DFT results

At the LDA level, Co2 Ni1 [Cm] (uniaxial strain ε = +3% along [001]) shows a near-Fermi-level density of states (DOS, window half-width ≈ 0.2 eV) of 0.984 states/eV per atom, a spin polarization around the Fermi energy of -69.31 % and a largest local magnetic moment (spin contribution) of 1.711 μB.
According to revTPSS, ordered MnS0.5Te0.5 [R3m] (under +2.25% shear between [0001] and [11-20]) has a near-Fermi-level density of states (DOS, window half-width ≈ 0.2 eV) of 0.361 states/eV per atom, a Fermi-surface average of v_F of 1.902 10⁵ m/s, a spin polarization around the Fermi energy of -45.47 % and a largest local magnetic moment (spin contribution) of 4.369 μB.
At the PBEsol level, Sr2CdTeS6 [I4/m] shows a near-Fermi-level density of states (DOS, window half-width ≈ 0.2 eV) of 0.175 states/eV per atom.
According to r²SCAN, L10 FePd [P4/mmm] (10 GPa) has a near-Fermi-level density of states (DOS, window half-width ≈ 0.2 eV) of 0.572 states/eV per atom, a Fermi-surface average of v_F of 5.322 10⁵ m/s, a spin polarization around the Fermi energy of -55.76 % and a largest local magnetic moment (spin contribution) of 3.167 μB. Experimentally, FePd (P4/mmm) at ambient pressure has an ordered moment of 3.01 μB (for Fe, extrapolated from room temperature to 0 K, by neutron diffraction).
At the PW91 level, a sheet of HfVTe4 shows a near-Fermi-level density of states (DOS, window half-width ≈ 0.2 eV) of 0.505 states/eV per atom, a spin polarization around the Fermi energy of 55.36 % and a largest local magnetic moment (spin contribution) of 1.384 μB.
According to WC, a two-dimensional structure of Nb1 Te2 (lattice fixed to that of VTe2) (remark: doubtful) has a near-Fermi-level density of states (DOS, window half-width ≈ 0.2 eV) of 0.805 states/eV per atom.
According to PBEsol, Al2 Ba1 Nb1 O6 [R32] has a near-Fermi-level density of states (DOS, window half-width ≈ 0.2 eV) of 0.520 states/eV per atom.
According to PW91, ordered Si1.5Ge0.5C [P3m1] has a near-Fermi-level density of states (DOS, window half-width ≈ 0.2 eV) of 0.206 states/eV per atom.
At the PBE level, As2 Hg1 Ru1 [R3m] (lattice fixed to that of PbRuAs2) shows a near-Fermi-level density of states (DOS, window half-width ≈ 0.2 eV) of 0.856 states/eV per atom and a Fermi-surface average of v_F of 3.428 10⁵ m/s.
According to r²SCAN, As1 Ga2 N1 [R3m] has a near-Fermi-level density of states (DOS, window half-width ≈ 0.2 eV) of 0.116 states/eV per atom.
At the LDA level, Hf1 S4 Sn1 [C2/m] shows a near-Fermi-level density of states (DOS, window half-width ≈ 0.2 eV) of 0.118 states/eV per atom.
At the GFN1-xTB (tight binding) level, Si5C3Ge2 [Imm2] (+3% uniaxial strain along [001]) (remark: doubtful: it relaxed to a cell whose proportions differ from the given one's by over 8%) shows a near-Fermi-level density of states (DOS, window half-width ≈ 0.2 eV) of 0.066 states/eV per atom, a total energy per atom referenced to zero strain of 5.594 meV/atom and an applied uniaxial stress (σ > 0 for tension) of 4.011 GPa.
According to PBEsol, Ge2 Ni1 Pt1 [Pmc21] (uniaxial strain ε = +2.4% along [010]) has a near-Fermi-level density of states (DOS, window half-width ≈ 0.2 eV) of 0.302 states/eV per atom, a total energy per atom referenced to zero strain of 3.593 meV/atom and an applied uniaxial stress (σ > 0 for tension) of 3.276 GPa.
At the rSCAN level, P1 Ta1 [P-6m2] (lattice fixed to that of MoP) shows a near-Fermi-level density of states (DOS, window half-width ≈ 0.2 eV) of 0.140 states/eV per atom.
According to AM05, PtNi3Ge2Si2 [Pm] (+1.2% biaxial strain in the (100) plane) has a near-Fermi-level density of states (DOS, window half-width ≈ 0.2 eV) of 0.312 states/eV per atom, a total energy per atom referenced to zero strain of 2.878 meV/atom and an average in-plane stress (tensile positive) of 2.838 GPa.
According to revPBE, Co1 In1 O3 [Pm-3m] has a near-Fermi-level density of states (DOS, window half-width ≈ 0.2 eV) of 0.737 states/eV per atom, a spin polarization around the Fermi energy of -67.95 % and a largest local magnetic moment (spin contribution) of 1.089 μB.